Calculated properties

We ran r²SCAN+U on Mn2O7Si2 (C2/m, #12) (remark: elastically unstable) and found that its C44 is 92.7 GPa, its C55 is 79.8 GPa, its C66 is 2.2 GPa, its C15 is 32.8 GPa, its C25 is 31.3 GPa and its C35 is 51.5 GPa. We ran r²SCAN+U+rVV10 on Cl4Rb2V (I4/mmm, #139) and found that its avg. spin mag. moment per V (own + induced) is 3 Bohr magnetons. When Cr4GaV (C2/m, #12) is calculated with DFT-r2SCAN, the C46 is 0.4 GPa. We ran DFT-r2SCAN on SrCa2Al2Ge2 (Immm) and found that its avg. Bader vol. (Sr) is 20.4 Å³, its avg. Bader vol. (Ca) is 15.9 Å³, its avg. Bader vol. (Al) is 20.9 Å³ and its avg. Bader vol. (Ge) is 43.5 Å³. We ran DFT-HSE06 on CdZn3Se4 (P-43m) and found that its calculated direct band gap is 2.10 eV, its calculated energy gap including spin-orbit interaction is 1.96 eV and its calculated lowest direct bandgap including spin-orbit interaction is 1.96 eV. In experiments on CdZn3Se4 (alloy, F-43m), the band gap is 2.46 eV (film, 15 K, photoluminescence). When IrTaTi4 (C2/m, #12) is calculated with DFT-r2SCAN, the avg. Bader vol. (Ti) is 11.9 Å³, the avg. Bader vol. (Ta) is 22.9 Å³ and the avg. Bader vol. (Ir) is 27.4 Å³. When CuF6HK (P1, #1) is calculated with DFT-r2SCAN, the E_f is -1.81 eV/atom. When Fe2Lu2O7 (Fd-3m, #227) is calculated with r²SCAN+U, the interband imaginary permittivity ε″ at 3 eV is 3.5 and the interband imaginary permittivity ε″ at 5 eV is 3.2.